First-principles data

PBE+D3(BJ) run on ZnSe (Fm-3m) finished: cell volume per atom = 18.4 Å3/atom [expt.: ZnSe (F-43m): volume 22.55 Å³/atom (diffraction)]
r2SCAN+SOC run on BaPbHf2O6 (P4/mmm), -1.6% biaxial strain in the (001) plane finished: reciprocal of the direction-averaged inverse hole effective mass = 0.533 m0, E_strain = 9.271 meV per atom, average in-plane stress (tensile positive) = -6.703 GPa
r2SCAN meta-GGA run on InF3 (R-3c), at 10 gigapascals finished: calculated E_g (direct) = 5.178 eV [expt.: InF3 (R-3c) at ambient pressure: band gap 8.2 eV]
GGA-PBE run on Sr2TiBiSe6 (P4/mmm) finished: E_f = -0.89 eV/atom
SevenNet-l3i5 (machine-learned potential) run on Os4GeSi3 (R3) finished: bulk modulus B_0 = 163 GPa
GGA-PBE run on cubic double perovskite Ba2CaMoO6, +1.5% (001) biaxial strain finished: E_strain = 4.498 meV per atom, average in-plane stress (tensile positive) = 3.336 GPa
GGA-PBE run on ordered AlTa0.5Nb0.5O4 (I-4m2) finished: calculated band gap = 3.29 eV
PW91 run on EuCdZnP2 (P3m1), -1.5% (11-20) biaxial strain (remark: doubtful) finished: electronic density of states near the Fermi level (within about 0.2 eV) = 0.269 states/eV per atom, spin polarization near the Fermi level = 85.72 %
MACE-MPA-0 (machine-learned potential) run on LaNbS4 (I-4m2) (remark: without LO-TO splitting) finished: top zone-centre optical mode = 319 cm⁻¹
Stillinger-Weber (force field) run on ordered Cd0.25Zn0.75Te (Cm), -1.5% (001) biaxial strain finished: E_strain = 3.264 meV per atom, average in-plane stress (tensile positive) = -1.168 GPa
GGA-PBE run on Hf2GeSiO8 (Cmm2), +3.6% shear strain between [001] and [100] finished: electron band mass = 0.65 m0
GGA-PBE run on WSeS, 2D sheet (remark: doubtful) finished: electron affinity = 3.36 eV